{"formula": "Zn₂HgSSe₂", "sg": "Cm", "xc": "MGGAC", "direction-averaged hole mass mh (harmonic mean) [m₀]": 0.376}
{"formula": "C15 Bi₂Cs", "xc": "MS2", "remark": "doubtful", "D(E) averaged from about 0.2 eV below to about 0.2 eV above EF [states/eV per atom]": 0.754}
{"formula": "cesium potassium selenide (CsKSe)", "sg": "R3̄m", "xc": "HSE06", "calculated min. direct gap [eV]": 2.948}
{"formula": "ScAgTe2", "sg": "R3m", "xc": "B1WC", "calculated electronic band gap [eV]": 1.11}
{"formula": "Ti₃Cu₂ intermetallic", "sg": "I4/mmm", "case": "same cell size and shape as Zr₃Cu₂", "xc": "PET-OMat-S (machine-learned potential)", "lowest optical phonon frequency at Γ (imaginary shown as negative) [1/cm]": 99.98}
{"formula": "PtLi₂Cu₄ intermetallic", "sg": "I4/mmm", "xc": "PBEsol", "remark": "without LO-TO splitting", "highest phonon wavenumber at q = 0 (without LO–TO splitting) [1/cm]": 507}
{"formula": "aluminum hafnium nitride (Al₂HfN₂)", "sg": "R3̄m", "xc": "HSE06+D3(BJ)", "D(E) averaged from about 0.2 eV below to about 0.2 eV above EF [states/eV per atom]": 0.271, "polycrystalline shear modulus in the Voigt-Reuss-Hill approximation [GPa]": 124.2, "Young's modulus (Voigt–Reuss–Hill average) [GPa]": 309.6, "C11 [GPa]": 437.4, "C12 [GPa]": 95.36, "C13 [GPa]": 128.5}
{"formula": "Nb₂Pt intermetallic", "sg": "P4/nmm", "xc": "HSE06", "lowest optical phonon frequency at Γ (imaginary shown as negative) [1/cm]": 72.53}
{"formula": "CrRh₂ intermetallic", "sg": "P6₃/mmc", "xc": "PBEsol+DMFT", "calculated electronic band gap [eV]": 0.00}
{"formula": "GaAl3N4", "sg": "R3m", "case": "at 12 GPa", "xc": "GW (G0W0@HSE06)", "calculated electronic band gap [eV]": 4.54, "observed": "Al0.75Ga0.25N (alloy, wurtzite, P63mc): band gap 5.25 eV (film, 300 K, deep-UV photoluminescence)"}
{"formula": "Zr₅Ru₃ intermetallic", "sg": "P4/mmm", "case": "uniaxial [110] strain of -2.25%", "xc": "r2SCAN", "D(E) averaged from about 0.2 eV below to about 0.2 eV above EF [states/eV per atom]": 0.640, "elastic strain energy [meV per atom]": 4.676, "uniaxial normal stress (compression negative) [GPa]": -3.590}
{"formula": "rhombohedral lanthanum ferrite", "case": "uniaxial [0001] strain of -1%", "xc": "PBEsol+DMFT", "calculated electronic band gap [eV]": 2.87}